First-principles data

PBEsol+DMFT predicts that the yttrium molybdenum antimonide Y6MoSb2 in P-62m has a largest screened d-shell local moment in the paramagnetic phase of 0.066 μ_B, a largest unscreened (instantaneous) d-shell local moment of 1.827 μ_B and a quasiparticle mass enhancement factor m*/mb of 1.012.
SG4 predicts that the (10-10) face of Cu-In compound Cu5In in P-62m (slab thickness = 11.9 Å) (remark: doubtful) has a DOS near EF (about ±0.2 eV) of 0.426 states/eV per atom.
DFT-r2SCAN predicts that the niobium palladium silicide NbPdSi in Pnma has a lattice parameter a of 6.464 Å, a cell parameter along the b axis of 3.752 Å and a unit-cell edge length c of 7.452 Å. Experimentally, it has a = 6.43, b = 3.767, c = 7.444 Å (Guinier powder X-ray diffraction, on the paper's own axes).
DFT-HSE06 predicts that the Ru-Ni-Al compound Ru3NiAl6 in Amm2 has a DOS near EF (about ±0.2 eV) of 0.245 states/eV per atom.
PET-MAD-S 1.6 (machine-learned potential) gives V2CSn MAX phase a polycrystalline shear modulus in the Voigt-Reuss-Hill approximation of 81.22 GPa, a Young's modulus (Voigt–Reuss–Hill average) of 206.1 GPa, a C11 of 238.9 GPa, a C12 of 90.64 GPa, a C13 of 101.1 GPa and a C33 of 276.9 GPa.
DFT-HSE06 predicts that the (001) surface of BiInS3 in Pnma (13.0 Å film) has a conduction band minimum below the vacuum level of 3.93 eV.
DFT-PBEsol gives Lu substituting for Sc in Sc4TiAl3 in P4/mmm (1 in 16) an energy of substitution of 0.21 eV.
DFT-HSE06 predicts that the (100) face of cobalt platinum silicide Co2PtSi2 in P4/mbm (slab thickness = 9.9 Å) (remark: doubtful: it includes the strain energy of another functional's geometry) has an E_surf of 1.01 J/m2.
DFT-PBEsol predicts that the (10-10) surface of MnHfSb2 in P-3m1 (10.3 Å film) has a DOS near EF (about ±0.2 eV) of 0.651 states/eV per atom, a spin polarization P close to the Fermi level of 6.53 % and a maximum spin magnetic moment on a single atom of 3.534 μ_B.
DFT-r2SCAN gives the scandium cobalt zinc germanide ScCo2ZnGe2 in P-3m1 a formation energy from the elements of -0.35 eV/atom.
DFT-HSE06 predicts that a (010) surface slab of Pd-Ag-Zn compound Pd8AgZn2 (~10 Å thick, indexed on the ordered crystal's axes, outermost Pd replaced by Ni) has a net magnetic moment μ of 0.13 μ_B/atom.
PBEsol+DMFT predicts that a (111) surface slab of V-Ru compound VRu3 (≈9 Å thick, Ru → Zn substitution at the outermost Ru sites) has a calculated bandgap energy of 0.00 eV.
DFT-PBEsol gives a neutral vacant Rb site (Va_Rb) in ordered Rb0.5Li0.5Cl in P4/nmm (cell size N_atoms = 32) (remark: doubtful) a total magnetic moment per cell of 0.220 μ_B and a maximum spin magnetic moment on a single atom of 0.018 μ_B.
DFT-PBEsol predicts that a neutral vacant Sc site (Va_Sc) (11-fold site) in Sc-Pd-Sn compound Sc2Pd3Sn2 in R3m (relative to the pure elements, supercell of 28 atoms) has a defect formation enthalpy ΔHf of 3.05 eV.
r2SCAN+D3(BJ) predicts that As-site Sn (Sn_As) in tetragonal ADA (H6AsNO4) (1 out of 4) (remark: doubtful: it includes the strain energy of another functional's geometry) has an energy of substitution of 2.13 eV.
DFT-PBEsol gives a neutral Ti vacancy (next to 3 C and 3 N) in Hf2Ti2CN3 in R3m (32-atom cell, from the pure elements) a defect formation enthalpy ΔHf of 5.96 eV.
DFT-HSE06 gives a Ti8C2N3(110) slab in C2/m (slab thickness = 15.3 Å) an electron work function of 3.25 eV.
PET-OMat-S (machine-learned potential) predicts that the (101) face of nickel niobium germanide NiNbGe2 in P4/nmm (slab thickness = 10.1 Å) has an E_surf of 1.55 J/m2.
B1WC gives Mg2ZnHgSe2Te2 in Amm2 a cell volume per atom of 28.6 Å^3/atom.
DFT-r2SCAN predicts that the (101) face of Nb-Ir-Rh compound Nb5IrRh4 in P4/mmm (slab thickness = 8.4 Å) (remark: doubtful) has a DOS near EF (about ±0.2 eV) of 0.879 states/eV per atom.
DFT-HSE06 gives Zn-site Cd (Cd_Zn) (site 5 of 7) in Mg-Hf-Zn compound MgHfZn11 in P-1 (1 out of 22) an energy of substitution of 0.37 eV.
PET-OMAD-S (machine-learned potential) predicts that a Ti4Nb2CN5(100) slab in C2/m (slab thickness = 13.6 Å) has an E_surf of 2.60 J/m2.
DFT-PBEsol predicts that a neutral In vacancy in Sc3CoIn2 in P4/mmm (24-atom cell, from the pure elements) has a defect formation enthalpy ΔHf of 2.21 eV.
DFT-r2SCAN gives the (100) surface of stannite Cu2HgGeTe4 in I-42m (15.3 Å film) an average nearest-neighbor distance ⟨dNN⟩ of 2.629 Å, a separation of the film's two opposite outermost atomic planes of 15.89 Å and a smallest interatomic separation of 2.487 Å.